Simulation summary

Formula & Space group & Case & Functional & Remark & Result & experimental value \\
\hline
hexagonal Na3Sr3AsSb2 & P-62m & - & r²SCAN & - & lowest q = 0 optical phonon frequency ν_opt (minus sign if imaginary) 85.06 cm-1 & - \\
rhombohedral ordered Hf0.5Ti0.5Ge & R-3m & - & optB88-vdW & - & average volume per atom 18.9 Å3/atom & - \\
tetragonal AgLaF4 & P4/mmm & - & PET-OMAD-S (machine-learned potential) & - & bulk modulus 166 GPa & - \\
Rb2PtS2 & Immm & - & HSE06 & - & computed energy gap 2.40 eV & - \\
Ge2BiSbSe5 & Cm & -1% uniaxial strain along [100] & HSE06 & - & computed energy gap 0.31 eV & - \\
monoclinic Sc2Te3 & C2/c & - & r²SCAN & without LO-TO splitting & ω_max(Γ) 259 cm-1 & - \\
tetragonal MgLa2Y & P4mm & - & GGA-PBEsol & - & single-crystal elastic constant C13 29.27 GPa; single-crystal elastic constant C33 42.58 GPa; single-crystal elastic constant C44 34.90 GPa; direction-averaged Drude plasma frequency 3.474 eV; bare in-plane plasma frequency ω_p,ab 3.644 eV; bare c-axis plasma frequency ω_p,c 3.106 eV & - \\
D03 Fe3Ge & - & under uniaxial strain of -2.4% in the [111] direction & HSE06 & - & electronic DOS in a window of about ±0.2 eV centered on the Fermi energy 0.364 states/eV per atom; spin polarization around the Fermi energy -37.18 %; maximum local spin moment 2.969 Bohr magnetons; strain energy -43.57 meV/atom; σ_uniaxial (tensile > 0) 0.420 GPa & unstrained Fe3Ge (Pm-3m): ordered moment = 2.2 μB (for Fe, magnetization and Mossbauer spectroscopy) \\
cubic NaLaOsH6 & F-43m & - & GGA-PBEsol & - & single-crystal elastic constant C44 33.83 GPa; ν (Hill average) 0.268; polycrystalline longitudinal sound velocity 4.229 km s⁻¹; transverse sound velocity v_t of the polycrystalline aggregate 2.381 km s⁻¹; θ_D from elastic constants 358.5 K & - \\
tetragonal LiAlI4 & I-4 & biaxially strained by -0.5% in the (100) plane & PET-MAD-S 1.6 (machine-learned potential) & - & average volume per atom 40.2 Å3/atom & - \\
Ti3Zn2Cd & Cmmm & on the lattice of Ti3Zn2Ga & r²SCAN+D3(BJ) & - & electronic DOS in a window of about ±0.2 eV centered on the Fermi energy 0.510 states/eV per atom; spin polarization around the Fermi energy 7.01 %; maximum local spin moment 0.760 Bohr magnetons & - \\
orthorhombic AlBNP & Pmc21 & - & HSE06 & doubtful: it includes the strain energy of another functional's geometry & heat of formation -0.64 eV per atom & - \\
orthorhombic CsMgAgSe2 & Cmme & - & GGA-PBEsol & - & average volume per atom 29.1 Å3/atom & - \\
trigonal Mo2TaW2N5 & P3m1 & - & HSEsol+SOC & - & electronic DOS in a window of about ±0.2 eV centered on the Fermi energy 0.372 states/eV per atom & - \\
cubic Mn2CoGe & F-43m & - & r²SCAN & doubtful: the run may have ended in a false, metastable or unconverged electronic or spin state; without LO-TO splitting & ω_max(Γ) 271 cm-1 & - \\
tetragonal VWRh6 & P4/mmm & - & SCAN+rVV10 & doubtful: it includes the strain energy of another functional's geometry & heat of formation -0.36 eV per atom & - \\
orthorhombic AuCNS & Pnnm & - & GGA-PBEsol & - & average volume per atom 19.0 Å3/atom & - \\
hexagonal FrMnBr3 & P63/mmc & - & r²SCAN+rVV10 & not the ground state & maximum local spin moment 4.589 Bohr magnetons & - \\
hcp Au & P63/mmc & +1% uniaxial strain along [11-20], other dimensions held & GGA-PBEsol & - & electronic DOS in a window of about ±0.2 eV centered on the Fermi energy 0.300 states/eV per atom; average Fermi velocity 12.83 10⁵ m/s & - \\
hexagonal ordered Si0.5Ge0.5 & P63mc & biaxially strained by +1% in the (10-10) plane & PET-MAD-S 1.6 (machine-learned potential) & - & strain energy 2.406 meV/atom; average of the two in-plane principal stresses (tension taken as positive) 1.708 GPa & - \\
MgZn3S4 & P3m1 & - & LDA & - & average volume per atom 19.4 Å3/atom & - \\
trigonal TiSi2S6 & P-31m & - & PBEsol+DMFT & - & highest long-lived on-site d-electron moment in the paramagnetic (PM) phase 0.027 Bohr magnetons; maximum equal-time d-shell moment 1.403 Bohr magnetons; QP mass enhancement 1.086 & - \\
Bi2As2STe5 & R3m & on the lattice of Bi2Sb2STe5 & HSE06 & - & computed energy gap 0.61 eV & - \\
rhombohedral Hg3S2Te & R3m & - & PET-OMAD-S (machine-learned potential) & without LO-TO splitting & ω_max(Γ) 274 cm-1 & - \\